First-principles data

Calculations on Re in P63/mmc (+3% uniaxial strain along [0001], other dimensions held) with DFT (PBE) (remark: without LO-TO splitting) yield a maximum zone-center phonon frequency (no LO-TO splitting) of 151 cm-1.
With DFT (LDA), we obtain for Si$_4$C$_3$Ge in Pmm2, #25 (at 2 GPa) a N(E) within ~0.2 eV of E$_F$ of 0.119 states/eV per atom.
With MACE-MPA-0 (machine-learned potential), we obtain for cubic GeTe a Hill shear modulus of 32.27 GPa, an E$_{VRH}$ of 79.42 GPa, a stiffness matrix element C11 of 143.3 GPa, a stiffness matrix element C12 of 2.03 GPa, a stiffness matrix element C44 of 17.91 GPa and a ν$_{VRH}$ of 0.231. Experimentally, GeTe (R3m) has a shear modulus of 23.4 GPa (ultrasonic pulse-echo time of flight) and a Poisson's ratio of 0.27 (resonant ultrasound spectroscopy at room temperature). Experimentally, GeTe (rhombohedral, R3m) has a Young's modulus of 58.5 GPa (ceramic, 300 K, derived from ultrasonic sound velocities).
With DFT (r2SCAN), we obtain for Cs$_2$MoNaF$_6$ in Fm-3m, #225 ((111) plane strained biaxially by +2.4%) (remark: without LO-TO splitting) a maximum zone-center phonon frequency (no LO-TO splitting) of 495 cm-1.
With DFT (LDA), we obtain for GeSe in P6$_3$/mmc, #194 a B$_0$ of 65 GPa. In the lab, GeSe (Pnma) shows a bulk modulus of 37.9 GPa.
Calculations on HfTi$_2$VO$_8$ in Pmmm, #47 ([001] axis strained by +2%, remaining dimensions unchanged) with DFT (PBE) yield a spin polarization ratio near the Fermi energy of 90.82 %, a largest on-site spin moment of 1.004 Bohr magnetons, an E(ε) − E(0) of 5.328 meV per atom and a uniaxial stress (tension positive) of 7.769 GPa.
With DFT (PBEsol), we obtain for MgS$_2$ in R-3m, #166 (+4.5% shear, axes [0001] and [1-100]) a mean NN distance of 2.247 Å, a shortest center-to-vertex distance in the Mg coordination polyhedron of 2.566 Å and a maximum distance from Mg to its first-shell neighbors of 2.607 Å.
Calculations on ZrO$_2$ in P4$_2$/nmc, #137 (-3% uniaxial strain parallel to [001]) with GW (G0W0@PBE) yield a theoretical E$_{gap}$ of 5.15 eV. In the lab, unstrained ZrO2 (tetragonal, P42/nmc) shows a band gap of 5.8 eV.
With DFT (PBEsol), we obtain for Cs$_2$Te in P6$_3$/mmc, #194 a ρ of 4.731 g/cc, a mean NN distance of 3.765 Å, a unit-cell parameter a of 6.276 Å, a c-axis length of 8.096 Å and an average distance from the Te site to its 3 nearest neighbors of 3.624 Å. As measured, Cs2Te (Pnma) has a density of 4.3 g/cm³ (pycnometric).
Calculations on ZrSSe in P3m1, #156 (fixed SnSSe cell) with AM05 yield a theoretical E$_g$^dir of 1.140 eV.
With DFT (PBEsol), we obtain for Ta$_2$ZrC$_3$ in I4/mmm, #139 a N(E) within ~0.2 eV of E$_F$ of 0.296 states/eV per atom, a polarization-averaged intraband plasma energy of 6.683 eV, an unscreened plasma energy in the basal plane of 6.598 eV, a c-axis unscreened plasma energy of 6.850 eV, a bulk resistivity × MFP, directional mean of 9.159 10⁻¹⁶ Ω m² and a ρ$_{0λ}$ within the basal plane of 9.332 10⁻¹⁶ Ω m².
With HSE06@PBE, we obtain for a free-standing 2D crystal of GeS (fixed GeSe cell) a theoretical E$_{gap}$ of 2.38 eV.
Calculations on L12 LuAl3 in Pm-3m (on the lattice of LuGa3) with PBE+D3(BJ) (remark: doubtful) yield a N(E) within ~0.2 eV of E$_F$ of 0.355 states/eV per atom.
With GFN1-xTB (tight binding), we obtain for WMoSe$_4$ in P-6m2, #187 (-1.5% uniaxial strain parallel to [0001]) a volume per atom of 19.1 Å3/atom.
With DFT (PBE), we obtain for LiScMn2O4 in P4/mmm (remark: not the ground state) a N(E) within ~0.2 eV of E$_F$ of 0.283 states/eV per atom, a spin polarization ratio near the Fermi energy of -60.68 % and a largest on-site spin moment of 3.018 Bohr magnetons.
With DFT (LDA), we obtain for InBr in Pm-3m, #221 a volume per atom of 27.8 Å3/atom. Measurements on InBr (Cmcm) find a volume of 32.67 Å³/atom (diffraction).
Calculations on LuAlO$_3$ in R3c, #161 (fixed InAlO$_3$ cell) with DFT (PBE) yield a theoretical E$_g$^dir of 5.301 eV.
Calculations on Ba2TiSnO6 in Pmm2 (-1.5% biaxial strain in the (001) plane) with DFT (PBE) yield a theoretical E$_{gap}$ of 2.00 eV.
Calculations on Ni2B in I4/mcm (+2% biaxial strain in the (110) plane, other dimensions held) with DFT (PBE) yield a mean NN distance of 2.153 Å, a shortest center-to-vertex distance in the B coordination polyhedron of 2.144 Å and a maximum distance from B to its first-shell neighbors of 2.175 Å.
With DFT (PBE), we obtain for HfNbSi$_2$O$_8$ in P2, #3 a shortest center-to-vertex distance in the Hf coordination polyhedron of 2.059 Å and a maximum distance from Hf to its first-shell neighbors of 2.095 Å.
Calculations on VTi$_3$Si$_4$ in Pmmm, #47 with DFT (PBEsol) yield a ρ of 4.630 g/cc, a mean NN distance of 2.557 Å, a unit-cell parameter a of 3.502 Å, a lattice constant b of 4.177 Å, a c-axis length of 7.525 Å and an average distance from the V site to its 12 nearest neighbors of 2.686 Å.
Calculations on HLuO2 in Pmn21 with DFT (PBE) yield a B$_0$ of 107 GPa.
With PET-OMat-S (machine-learned potential), we obtain for HfNbCSi in R3m, #160 a stiffness matrix element C44 of 31.37 GPa, a ν$_{VRH}$ of 0.375, a polycrystalline longitudinal sound velocity of 5.131 km/s, a transverse sound velocity v$_t$ of the polycrystalline aggregate of 2.292 km/s and a Debye temperature (elastic) of 312.2 K.
Calculations on InAlAsSb in Pmm2, #25 ((001) plane strained biaxially by -0.5%) with DFT (PBE) (remark: doubtful: the gap is so narrow that the bands may be crossed or inverted) yield a theoretical E$_g$^dir of 0.090 eV.
Calculations on RuNiAl$_3$ in I4mm, #107 with PET-OMat-S (machine-learned potential) yield a volume per atom of 13.3 Å3/atom.
With PET-OMAD-S (machine-learned potential), we obtain for SnGe3 in P-4m2 (remark: without LO-TO splitting) a maximum zone-center phonon frequency (no LO-TO splitting) of 255 cm-1.
With BLYP, we obtain for ZrTiO$_4$ in I4$_1$/amd, #141 a theoretical E$_g$^dir of 3.229 eV. As measured, ZrTiO4 (alloy, Pbcn) has a band gap of 3.65 eV (diffuse reflectance at room temperature).
With vdW-DF-cx, we obtain for Mg$_3$Zn$_4$S$_3$Se$_4$ in Imm2, #44 ((001) plane strained biaxially by -1.5%) an electron band mass of 0.16 mₑ.
Calculations on HgCdS$_2$ in P6$_3$mc, #186 (+2.25% shear, axes [0001] and [11-20]) with B3PW91 yield a theoretical E$_g$^dir of 1.337 eV.
Calculations on Co3NiSi8 in Pmmm (+3% uniaxial strain along [100]) with DFT (PBEsol) yield a N(E) within ~0.4 eV of E$_F$ of 0.284 states/eV per atom.
Calculations on CsCl-type MgRh in Pm-3m with PET-MAD-S 1.6 (machine-learned potential) yield a volume per atom of 14.7 Å3/atom. Measurements on it find a volume of 14.88 Å³/atom (diffraction).
Calculations on Li$_2$VNbO$_6$ in P4/m, #83 with DFT (PBE) (remark: doubtful) yield an electron band mass of 0.47 mₑ.